Formula & Space group & System & Functional & Result & experimental value \\
\hline
HfTiSbP (11-20) surface & P6_3mc & film thickness 7.5 Å & DFT-PBE & mean distance to the nearest neighbour 2.511 Å; distance between the film's outermost nuclei 6.086 Å; shortest distance between two atoms 2.372 Å & - \\
VOCl (vanadium oxymonochloride) & Pmmn & ε_biaxial = +1.5%, strain plane (001) & LDA+U & largest spin moment on one atom 1.568 μB & unstrained VOCl (Pmmn): ordered moment = 1.3 μB (for V, 2 K, neutron powder diffraction) \\
rock-salt zinc monoxide & Fm-3m & - & DFT-r2SCAN & longitudinal speed of sound in a polycrystal 6.486 km/s; transverse speed of sound in a polycrystal 3.276 km/s; elastic Debye temperature 512.5 K & ZnO (P63mc): longitudinal speed of sound = 5.96 km/s (Voigt-Reuss-Hill average of measured elastic constants), transverse speed of sound = 2.945 km/s (300 K); ZnO (wurtzite, P63mc): Debye temperature = 416 K (calorimetric, low-temperature limit) \\
GeBiSbTe4 & R3m & - & DFT-HSE06 & computed smallest direct gap 0.667 eV & GeBiSbTe4 (trigonal, R-3m): band gap = 0.2 eV \\